First-principles data

At the DFT-r2SCAN level, orthorhombic V2Cr2SiB6 [Cmmm] shows a mean atomic volume of 8.2 A^3/atom.

According to DFT-PBEsol, tetragonal ZrNbC [P4/nmm] has a mean atomic volume of 14.6 A^3/atom.

At the DFT-r2SCAN level, orthorhombic AgCdZn2 [Cmcm] shows a mean atomic volume of 16.6 A^3/atom.

Experiment gives SnSe (Fm-3m) a volume of 27.27 Å³/atom (diffraction). At the DFT-r2SCAN level, orthorhombic SnSe [Pbca] shows a mean atomic volume of 29.6 A^3/atom.

According to DFT-r2SCAN, trigonal MoZn5 [P-3m1] has a mean atomic volume of 14.2 A^3/atom.

Experimentally, Cr2O3 (R-3c) has a volume of 9.64 Å³/atom (298 K, diffraction). At the r2SCAN+U level, Cr2O3 [R-3c] shows a mean atomic volume of 9.7 A^3/atom.

At the r2SCAN+U level, orthorhombic SmCuO3 [Pnma] shows a mean atomic volume of 11.9 A^3/atom.

At the DFT-HSE06 level, orthorhombic CdBe3Te4 [Pmn21] shows a mean atomic volume of 25.1 A^3/atom.